Formula  Symmetry  Case  Method  Remark  top zone-centre optical mode [1/cm]  expt.
orthorhombic RhFeLa$_2$Ge$_4$  Amm2  -  MACE-MPA-0 (machine-learned potential)  without LO-TO splitting  252  -
ZrMo2  Fd-3m  on the lattice of ZrCo2  DFT-LDA  without LO-TO splitting  580  -
rhombohedral Ga$_6$InAs$_7$  R3m  -  PET-OMat-S (machine-learned potential)  without LO-TO splitting  259  -
monoclinic K$_4$HClBr$_2$  P2/m  -  r2SCAN meta-GGA  without LO-TO splitting  487  -
3R-InCuO$_2$  -  -  r2SCAN meta-GGA  without LO-TO splitting  669  highest zone-centre phonon 678 cm⁻¹ (3-layer polytype, powder, Raman)
orthorhombic Au$_4$HfScSi$_2$  Amm2  -  SevenNet-0 (machine-learned potential)  doubtful: it relaxed to a cell whose proportions differ from the given one's by over 8%; without LO-TO splitting  290  -
monoclinic BaSBr  C2/m  -  DFT-LDA  without LO-TO splitting  446  -
tetragonal W$_5$Al$_4$  I4/mmm  -  EAM (force field)  doubtful: it relaxed to a cell whose proportions differ from the given one's by over 8%; without LO-TO splitting  291  -
monoclinic CoCaSr$_2$S$_6$  P2$_1$/c  -  DFT (PBEsol)  without LO-TO splitting  390  -
orthorhombic CuAu$_7$  Fmmm  -  EAM (force field)  without LO-TO splitting  141  -
monoclinic RhVCoSe$_4$  Cm  -  PET-OMat-S (machine-learned potential)  without LO-TO splitting  296  -
rhombohedral Bi$_2$ScLiO$_6$  R3  -  SevenNet-0 (machine-learned potential)  without LO-TO splitting  514  -
orthorhombic Ir$_3$FeNb$_2$  Cmmm  -  DFT (PBEsol)  without LO-TO splitting  238  -
tetragonal TlRb$_2$Cl$_5$  I4mm  -  PET-OMAD-S (machine-learned potential)  without LO-TO splitting  281  -
triclinic ZnCu$_2$Br$_2$I$_2$  P1  -  PET-MAD-S 1.6 (machine-learned potential)  without LO-TO splitting  201  -
tetragonal SnTi$_7$  I4/mmm  -  DFT (PBEsol)  without LO-TO splitting  259  -